According to QSGW, Se3 Y2 (P-3m1) (+1.5% shear, axes [1-100] and [0001]) has a calculated smallest valence-to-conduction band gap at the same k-point of 2.603 eV and a median energy of optical excitations of 5.569 eV.
According to r2SCAN+rVV10, ordered Ge4BiAs0.5P1.5 (Pm) has an E_form of 0.22 eV/atom.
According to vdW-DF2, Fe1 Mn3 Pd4 (P2/m) (+1% biaxial strain in (001), no Poisson relaxation) has a magnetic moment of 1.96 μB/atom.
At the HSE06+D3 level, fcc Ar (Fm-3m) (under biaxial strain of +0.8% in the (111) plane) shows a calculated electronic band gap of 10.18 eV. Measurements on unstrained Ar (fcc, Fm-3m) find a band gap of 14.2 eV.
According to TPSS, RuNiSi (P4/nmm) has a magnetic moment of 0.31 μB/atom.
At the HSE06 level, ordered Mg0.5Hg0.25Cd0.25Se (P3m1) shows a calculated electronic band gap of 1.53 eV.
According to r²SCAN, LiNbRhTl (F-43m) has a mean atomic volume of 16.1 Å3/atom.
At the HSE12 level, Mn3 Sn1 (Fm-3m) (remark: not the ground state) shows a magnetic moment of 3.03 μB/atom.
According to GGA-PBEsol, Ag2ZnGa2S5 (Cm) (on the lattice of Ag2ZnIn2S5) (remark: doubtful: the gap is so narrow that the bands may be crossed or inverted) has a calculated smallest valence-to-conduction band gap at the same k-point of 0.133 eV.
According to LDA, VS (Pnma) (+1.6% uniaxial strain along [100], other dimensions held) has a calculated electronic band gap of 0.00 eV.
At the HSE06 level, Cs4Ag2AsP (Amm2) shows a mean atomic volume of 36.7 Å3/atom.
At the LDA level, Co4 Nb1 Pt1 (F-43m) (remark: without LO-TO splitting) shows a highest optical phonon frequency at Γ of 396 cm⁻¹.
According to vdW-DF2, MnZn7 (R-3m) has a near-Fermi-level density of states (DOS, window half-width ≈ 0.4 eV) of 0.335 states/eV per atom and a max. atomic spin moment m_s of 2.184 μB.
At the HSE06 level, Co2RuSi2 (R3m) (on the lattice of Co2NiSi2) shows a near-Fermi-level density of states (DOS, window half-width ≈ 0.2 eV) of 0.231 states/eV per atom, a degree of spin polarisation around E_F of -16.69 % and a max. atomic spin moment m_s of 1.289 μB.
At the HSE06@PBE level, a freestanding sheet of S2 Sb2 Se1 (biaxial strain ε_∥ = +1.5%) shows a valence band maximum below the vacuum level of 5.64 eV.
According to MACE-MPA-0 (machine-learned potential), Al6 Co1 Cu2 Pt1 (P3m1) has a bulk modulus K of 135 GPa.
At the PET-OMat-S (machine-learned potential) level, Li2 Rb1 Se1 Te1 Tl1 (Pm) (under biaxial strain of -1.5% in the (001) plane) shows a mean atomic volume of 28.4 Å3/atom.
At the r²SCAN level, O2 Zr1 (Pbcn) shows a mean atomic volume of 12.5 Å3/atom. Measurements on O2 Zr1 (P21/c) find a volume of 11.88 Å³/atom (diffraction).
At the PBEsol+DMFT level, S3 Se1 V1 W1 (R3m) (at the lattice parameters of NbWS3Se) shows a maximum PM-phase persistent d-shell moment of 0.565 μB, a maximum instantaneous local moment of a d shell of 1.858 μB and a m*/m_band of 1.545.
According to rVV10, Er1 I1 Se1 (Pmmn) (remark: not the ground state) has a degree of spin polarisation around E_F of -82.28 % and a max. atomic spin moment m_s of 2.765 μB.
According to r²SCAN, O4 Ta1 Y1 (Cmc2_1) (-1.5% [001] uniaxial strain) has a longest Ta–neighbour distance in the first coordination sphere of 2.113 Å and an average transverse strain of 0.381 %.
According to HSE06, zircon-type LuVO4 (I4_1/amd) (-1% [110] uniaxial strain) has a calculated electronic band gap of 4.44 eV. In experiments on unstrained LuVO4 (I41/amd), the band gap is 3.8 eV (single crystal).
According to GGA-PBEsol, Co1 Sn2 (I4/mcm) (-1.5% [001] uniaxial strain) has a calculated electronic band gap of 0.00 eV.
At the GGA-PBEsol level, Ru2Mo2Si3Ge (P4mm) shows a mean atomic volume of 13.3 Å3/atom.